Simulation summary

We ran DFT (r2SCAN) on CsK2Mg3H9 (#166) and found that its CBM effective mass is 0.43 m_e.
We ran DFT (r2SCAN) on Zr3NiIr2Zn2Ga (Amm2) and found that its imaginary part of the interband dielectric function at 0.5 eV is 125, its imaginary part of the interband dielectric function at 0.75 eV is 56, its imaginary part of the interband dielectric function at 1 eV is 29, its imaginary part of the interband dielectric function at 1.25 eV is 20, its imaginary part of the interband dielectric function at 1.5 eV is 22 and its imaginary part of the interband dielectric function at 2 eV is 23.
When TlGeSbSe3 (#11) is calculated with r²SCAN+rVV10, the Tl 6s PDOS per atom integrated over occupied states is 1.9, the band center ε_6s − E_VBM of occupied Tl states is -5.17 eV, the Tl 6p PDOS per atom integrated over occupied states is 1.0, the Ge 4s PDOS per atom integrated over occupied states is 1.7, the band center ε_4s − E_VBM of occupied Ge states is -7.45 eV and the Ge 4p PDOS per atom integrated over occupied states is 2.2.
In experiments on K4Nb8SiO18(PO4)4 (P-4m2), the volume is 14.14 Å³/atom (diffraction). We ran DFT (r2SCAN) on K4Nb8SiO18(PO4)4 (#115) and found that its cell volume per atom is 14.2 Å^3/atom.
We ran DFT (r2SCAN) on Sr2CuAuAs2 (#187) and found that its DOS at EF with SOC is 0.016 per eV per atom.
We ran DFT (r2SCAN) on Zr2Sn3 (#12) and found that its unscreened Drude plasma frequency ħω_p is 3.14 eV, its smallest principal Drude plasma energy ħω_p is 2.54 eV, its ħω of the lowest plasmon is 15.33 eV, its total solar absorptance of an opaque surface is 42 %, its luminous transmittance T_lum for a 10 nm thin film is 16 % and its width of the hyperbolic region is 0.00 eV.
When Cu8Au2Ga (#2) is calculated with DFT (r2SCAN), the DOS at EF with SOC is 0.29 per eV per atom.
We ran DFT (r2SCAN) on Lu2CuB4O10 (#14) and found that its CBM effective mass is 16.00 m_e.
When TiIr6Al5 (#71) is calculated with DFT (r2SCAN), the imaginary part of the interband dielectric function at 0.5 eV is 49, the imaginary part of the interband dielectric function at 0.75 eV is 29, the imaginary part of the interband dielectric function at 1 eV is 19, the imaginary part of the interband dielectric function at 1.25 eV is 16, the imaginary part of the interband dielectric function at 1.5 eV is 19 and the imaginary part of the interband dielectric function at 2 eV is 16.
We ran r²SCAN+rVV10 on C14H10CuO4 (#14) and found that its principal EFG component Vzz at the Cu site is -5.64 ×10²¹ V/m², its Cu-site field-gradient asymmetry parameter is 0.95, its magnitude of e²qQ/h at the Cu site is 30.0 MHz and its highest NQR transition frequency for Cu is 17.1 MHz.
When BaCaPtO3 (#12) is calculated with DFT (r2SCAN), the elastic modulus c11 is 234 GPa, the elastic modulus c12 is 63.8 GPa, the elastic modulus c13 is 66.0 GPa, the elastic modulus c22 is 305 GPa, the elastic modulus c23 is 56.9 GPa and the elastic modulus c33 is 137 GPa.
When Fr2TiF6 (#164) is calculated with r²SCAN+U, the nearest-neighbour bond length d(Ti–F) is 1.88 angstrom and the nearest-neighbour bond length d(Fr–F) is 3.22 angstrom.
When InGa2Sn (#63) is calculated with DFT (r2SCAN), the E_form is 0.11 eV atom⁻¹.
When K2TlBSe3 (#11) is calculated with r²SCAN+rVV10, the distance to the convex hull is 13 meV/atom, the cohesive energy per atom is 3.50 eV atom⁻¹, the density ρ is 4.37 g/cm3 and the ΔHf (incl. SOC) is -0.824 eV atom⁻¹.
We ran DFT (r2SCAN) on La2Rh4Ge3 (Cmce) and found that its L* (CIELAB colour) is 77, its CIELAB red-green coordinate a* is -2, its b* is 2 and its C*ab is 3.
When Ba4PtO (#63) is calculated with DFT (r2SCAN), the elastic modulus c44 is 10.8 GPa, the elastic modulus c55 is 9.2 GPa and the elastic modulus c66 is 4.8 GPa.
We ran DFT (r2SCAN) on TaMnAl2 (#99) and found that its magnetic moment is 0.00 μB/atom.
We ran DFT (r2SCAN) on X1-Er2SiO5 and found that its principal EFG component Vzz at the Si site is 2.98 ×10²¹ V/m² and its Si-site field-gradient asymmetry parameter is 0.83.
When BaMg3Rh2 (Cmcm) is calculated with DFT (r2SCAN), the cell volume per atom is 21.9 Å^3/atom.
When NdCo12B6 (#166) is calculated with DFT (r2SCAN), the Nd 5d PDOS per atom integrated over occupied states is 2.2, the EF-referenced center of mass of the occupied Nd 5d partial DOS is -2.98 eV, the Co 3d PDOS per atom integrated over occupied states is 7.8, the EF-referenced center of mass of the occupied Co 3d partial DOS is -2.30 eV, the B 2p PDOS per atom integrated over occupied states is 2.7 and the EF-referenced center of mass of the occupied B 2p partial DOS is -4.35 eV.
We ran r²SCAN+rVV10 on Rb2Li2NpTe4 (#12) and found that its E_form is -1.26 eV atom⁻¹.
When Ti4AuSiN2 (P-6m2) is calculated with DFT (r2SCAN), the principal EFG component Vzz at the Si site is -7.74 ×10²¹ V/m², the Si-site field-gradient asymmetry parameter is 0.00, the principal EFG component Vzz at the N site is -0.11 ×10²¹ V/m², the N-site field-gradient asymmetry parameter is 0.00, the magnitude of e²qQ/h at the N site is 0.052 MHz and the highest NQR transition frequency for N is 0.039 MHz.
We ran DFT (r2SCAN) on Na3CeNp2N6 (#12) and found that its DOS at EF is 0.086 per eV per atom.
When Sr8Bi5I (I-4) is calculated with r²SCAN+rVV10, the cell volume per atom is 37.1 Å^3/atom.